First-principles data

Compound & Space group & Case & Theory & Remark & Result & expt. \\
\hline
HfSnSe2Te2 & C2/m & - & r2SCAN+D3(BJ) & doubtful: it relaxed to a cell whose proportions differ from the given one's by over 8% & density of states within about 0.2 eV of the Fermi level 0.303 states/eV per atom; shear modulus (Hill average) 12.79 GPa; Young's modulus (Hill average) 32.85 GPa; Poisson's ratio (Hill average) 0.284; longitudinal speed of sound in a polycrystal 2.535 km/s; transverse speed of sound in a polycrystal 1.391 km/s & - \\
hcp iron & - & -0.75% biaxial strain parallel to (11-20) & EAM (force field) & - & volume 12.3 Å³/atom & unstrained Fe (Im-3m): volume 11.70 Å³/atom (8 K, diffraction) \\